Calculated properties

- P₂Ru₃W₃ (Pm): DFT-r2SCAN electronic density of states near the Fermi level (within about 0.2 eV) 0.647 states/eV per atom
- MoVSi2 (Cmmm), on the lattice of TiVSi2: DFT-PBE ⟨dNN⟩ 2.532 Å, mean bond length between the Mo site and its 12 nearest neighbours 2.741 Å
- Mg7ZnSe8 (Cmmm): DFT-r2SCAN Debye temperature ΘD from the average sound velocity 383.5 K
- GeHfRh (P6̄2m), biaxially strained by -2% in the (0001) plane: DFT-r2SCAN (0001) out-of-plane strain 2.212 %
- Ga2AlP3 (Cm), Cm order with 44% unlike pairs: PET-OMAD-S (machine-learned potential) relative energy taking the Cm atomic ordering with 39% unlike-species pairs as zero 0.198 meV/atom
- cubic PbTiO3 (Pm-3m), started as Pm-3m: DFT-PBEsol (remark: doubtful) density 8.345 g cm⁻³ [experiment: PbTiO3 (P4mm): density = 7.9 g/cm³ (single crystal)]
- CaF2-type CoSi₂, pressure: 12 GPa: PW91 cell volume per atom 12.1 Å³/atom [experiment: CoSi2 (Fm-3m) at ambient pressure: volume = 12.87 Å³/atom (diffraction)]
- As₂Nb (C2/m), C2/m before relaxation: PET-MAD-S 1.6 (machine-learned potential) cell volume per atom 18.4 Å³/atom [experiment: volume = 18.01 Å³/atom (295 K, diffraction)]